Calculated properties

HSE gives tetragonal SrCaW2O8 in I-4, No. 82 a theoretical band gap of 5.87 eV.
HSE predicts that hexagonal KSnP in P63mc, No. 186 has a theoretical band gap of 1.47 eV.
HSE gives orthorhombic Ga2AlP3 in Cmc21, No. 36 a theoretical band gap of 2.32 eV.
HSE gives orthorhombic Ca2CO4 in Pnma, No. 62 a theoretical band gap of 7.17 eV.
HSE gives NaBa3TaO6 in R-3c a theoretical band gap of 4.93 eV.
r²SCAN+rVV10 predicts that La4YON4 in C2/m has a theoretical band gap of 0.00 eV.
HSE gives trigonal Na3Lu4YAg2O10 in P-3m1, No. 164 a theoretical band gap of 3.93 eV.
HSE gives orthorhombic RbLiBa2Th4CO3F12 in Cmmm, No. 65 a theoretical band gap of 4.08 eV.
HSEsol gives monoclinic Sr7AuSc16Se32 in C2/m, No. 12 a theoretical band gap of 0.00 eV.
r²SCANh predicts that Y11Ga20AlO48 in C2 has a theoretical band gap of 4.88 eV.
r²SCAN+rVV10 predicts that rhombohedral Ta(SeO3)F3 in R-3, No. 148 has a theoretical band gap of 4.75 eV.
HSEsol gives Cu11Hg6CdSn5BTe24 in P1 a theoretical band gap of 0.49 eV.
r²SCAN gives SrBeF4 in I41/a a theoretical band gap of 8.63 eV.
Experimentally, SrO (Fm-3m) has a band gap of 5.8 eV. an optimally tuned hybrid with spin-orbit coupling predicts that rock-salt strontium oxide in Fm-3m, No. 225 has a theoretical band gap of 5.73 eV.
r²SCAN predicts that orthorhombic MgNiPt5Au3 in Pmm2, No. 25 has a theoretical band gap of 0.00 eV.
HSE gives triclinic Cu6Zn7Al4Se8S8 in P1, No. 1 a theoretical band gap of 2.02 eV.
HSE predicts that Ag16FeAl7B8O32 in P1 has a theoretical band gap of 2.22 eV.
r²SCAN predicts that La2Zn4ThO4S5 in I-4m2 has a theoretical band gap of 2.50 eV.
HSE predicts that cubic Ba3Hf2Nb2O12 in Pn-3m, No. 224 has a theoretical band gap of 3.99 eV.
HSE gives hexagonal Sr2CuSiI in P63/mmc, No. 194 a theoretical band gap of 0.24 eV.
HSE predicts that hexagonal Mg3Al2N4 in P63/mmc, No. 194 has a theoretical band gap of 3.30 eV.
r²SCAN predicts that Ti4Sn2O9 in C2 has a theoretical band gap of 0.41 eV.
r²SCAN gives rhombohedral Ti5N6H2 in R-3m, No. 166 a theoretical band gap of 0.00 eV.
HSE gives orthorhombic Al7As3P2S3 in Pmc21, No. 26 a theoretical band gap of 2.83 eV.
HSE06+D3 gives tetragonal SnGeN2 in I-42d, No. 122 a theoretical band gap of 0.37 eV.
As measured, SnS2 (P-3m1) has a band gap of 2.34 eV (indirect absorption edge at 5-300 K). HSE06+D3 gives rhombohedral tin disulfide (SnS2) in R-3m, No. 166 a theoretical band gap of 2.16 eV.
DD-r²SCANH with spin-orbit coupling gives monoclinic HgPdO2 in P21/c, No. 14 a theoretical band gap of 2.16 eV.
HSE gives KTeOF5 in P1 a theoretical band gap of 4.84 eV.
HSE predicts that monoclinic SnPO4 in C2, No. 5 has a theoretical band gap of 4.90 eV.
r²SCAN predicts that AgAuSe in C2/m has a theoretical band gap of 0.87 eV.
HSEsol gives Mg31SnTe24S8 in Cmm2 a theoretical band gap of 1.25 eV.
r²SCAN gives tetragonal Ta8CuSe2 in P-4m2, No. 115 a theoretical band gap of 0.00 eV.